When PbGe2Si2 in Imm2 is calculated with DFT (LDA), the density of states within about 0.2 eV of the Fermi level is 0.087 states/eV per atom.
We ran DFT (PBEsol) on Zr<sub>2</sub>ScAg in P4mm and found that its density of states within about 0.2 eV of the Fermi level is 1.119 states/eV per atom, its mean Fermi velocity is 2.312 10⁵ m/s, its shear modulus (Hill average) is 36.59 GPa, its Young's modulus (Hill average) is 96.84 GPa, its elastic constant C11 is 144.6 GPa and its elastic constant C12 is 47.41 GPa.
When SrMgHfPt2 in I-4m2 is calculated with r²SCAN+SOC, the density of states within about 0.2 eV of the Fermi level is 0.560 states/eV per atom.
When SnCo<sub>2</sub>Sc in Fm-3m (at p = 10 GPa) is calculated with HISS, the density of states within about 0.2 eV of the Fermi level is 0.394 states/eV per atom, the spin polarisation near the Fermi level is -51.82 % and the largest spin moment on one atom is 1.781 μB. As measured, SnCo2Sc (Fm-3m) at ambient pressure has an ordered moment of 0.55 μB (for Co, magnetization at 5 K).
When Au<sub>2</sub>CaSi in R-3m (with the lattice vectors of CaCu<sub>2</sub>Si) is calculated with r²SCAN+SOC, the density of states within about 0.2 eV of the Fermi level is 0.362 states/eV per atom and the mean Fermi velocity is 8.289 10⁵ m/s.
We ran DFT (r2SCAN) on Ti2MoGa in P4/mmm and found that its density of states within about 0.2 eV of the Fermi level is 0.612 states/eV per atom, its mean Fermi velocity is 3.864 10⁵ m/s, its Drude plasma energy (mean over directions) is 4.249 eV, its Drude plasma energy (in the basal plane) is 4.560 eV, its Drude plasma energy (along c) is 3.545 eV and its resistivity times mean free path, ρλ (mean over directions) is 12.28 10⁻¹⁶ Ω m².
When Ca2MgSnN in P4/mmm is calculated with DFT (PBEsol) (remark: doubtful), the density of states within about 0.2 eV of the Fermi level is 0.458 states/eV per atom.
We ran WC on Al<sub>2</sub>Zn<sub>2</sub>Sr in I4/mmm (with the lattice vectors of LaZn<sub>2</sub>Al<sub>2</sub>) and found that its density of states within about 0.2 eV of the Fermi level is 0.351 states/eV per atom.
We ran DFT (r2SCAN) on CaZr2Ag2 in I4/mmm and found that its density of states within about 0.2 eV of the Fermi level is 1.036 states/eV per atom, its Drude plasma energy (mean over directions) is 3.824 eV, its Drude plasma energy (in the basal plane) is 4.126 eV, its Drude plasma energy (along c) is 3.132 eV, its resistivity times mean free path, ρλ (mean over directions) is 13.28 10⁻¹⁶ Ω m² and its resistivity times mean free path, ρλ (in the basal plane) is 11.95 10⁻¹⁶ Ω m².
We ran DFT (LDA) on AuInSn in P63mc and found that its density of states within about 0.2 eV of the Fermi level is 0.414 states/eV per atom and its energy relative to the F-43m structure is 62.62 meV/atom.
We ran hybrid DFT (HSE06) on Cr<sub>5</sub>Ti in C2/m and found that its density of states within about 0.2 eV of the Fermi level is 0.450 states/eV per atom, its shear modulus (Hill average) is 85.53 GPa, its Young's modulus (Hill average) is 230.3 GPa, its Poisson's ratio (Hill average) is 0.346, its longitudinal speed of sound in a polycrystal is 7.103 km/s and its transverse speed of sound in a polycrystal is 3.445 km/s.
When HfTi2Si6 in C222 is calculated with MS1, the density of states within about 0.2 eV of the Fermi level is 0.383 states/eV per atom.
We ran LAK on Nb<sub>2</sub>ZrN in P4/nmm and found that its density of states within about 0.2 eV of the Fermi level is 0.670 states/eV per atom.
When Ru3Pt in Pm-3m (on the lattice of Fe3Pt) is calculated with HSEsol, the density of states within about 0.2 eV of the Fermi level is 0.700 states/eV per atom and the mean Fermi velocity is 7.950 10⁵ m/s.
We ran MS2 on RuW<sub>2</sub> in Cmmm and found that its density of states within about 0.2 eV of the Fermi level is 0.785 states/eV per atom.
We ran DFT (LDA) on BaRhSiO6 in P312 and found that its density of states within about 0.2 eV of the Fermi level is 0.719 states/eV per atom and its largest spin moment on one atom is 0.001 μB.
When ScZn2 in P6/mmm (-3% biaxial strain in the (0001) plane, other dimensions held) is calculated with DFT (PBEsol), the density of states within about 0.2 eV of the Fermi level is 0.656 states/eV per atom, the mean Fermi velocity is 4.789 10⁵ m/s, the energy relative to the unstrained cell is 26.79 meV/atom and the mean in-plane stress, positive in tension is -8.832 GPa.
When Ta<sub>2</sub>SiGe in Cmmm is calculated with DFT (r2SCAN), the density of states within about 0.2 eV of the Fermi level is 0.398 states/eV per atom and the mean Fermi velocity is 7.822 10⁵ m/s.
When Ta<sub>2</sub>O<sub>3</sub> in C2/c is calculated with DFT (PBEsol), the density of states within about 0.2 eV of the Fermi level is 0.220 states/eV per atom, the shear modulus (Hill average) is 113.8 GPa, the Young's modulus (Hill average) is 295.9 GPa, the Poisson's ratio (Hill average) is 0.300, the longitudinal speed of sound in a polycrystal is 5.714 km/s and the transverse speed of sound in a polycrystal is 3.052 km/s.
We ran DFT (PBEsol) on fluorite-type PtSn2 in Fm-3m (+1.2% biaxial strain in the (110) plane) and found that its density of states within about 0.2 eV of the Fermi level is 0.357 states/eV per atom, its mean Fermi velocity is 8.628 10⁵ m/s, its energy relative to the unstrained cell is 2.837 meV/atom and its mean in-plane stress, positive in tension is 1.683 GPa.
We ran DFT (LDA) on ZrCuP<sub>2</sub> in P4/nmm (remark: doubtful: the average over energy may be far from the value at the Fermi level itself, and can even change the other way) and found that its density of states within about 0.2 eV of the Fermi level is 0.325 states/eV per atom.
When L12 Ni3Sn in Pm-3m (+3% biaxial strain in the (001) plane, other dimensions held) is calculated with hybrid DFT (HSE06), the density of states within about 0.2 eV of the Fermi level is 0.421 states/eV per atom, the mean Fermi velocity is 2.159 10⁵ m/s, the energy relative to the unstrained cell is 25.78 meV/atom and the mean in-plane stress, positive in tension is 10.14 GPa.
When Ni<sub>2</sub>Au<sub>4</sub>Ti<sub>2</sub>B in I4/mmm is calculated with hybrid DFT (HSE06), the density of states within about 0.2 eV of the Fermi level is 0.450 states/eV per atom, the spin polarisation near the Fermi level is 5.40 % and the largest spin moment on one atom is 1.410 μB.
When Zn<sub>2</sub>InMg in Cmmm is calculated with hybrid DFT (HSE06), the density of states within about 0.2 eV of the Fermi level is 0.289 states/eV per atom and the mean Fermi velocity is 13.30 10⁵ m/s.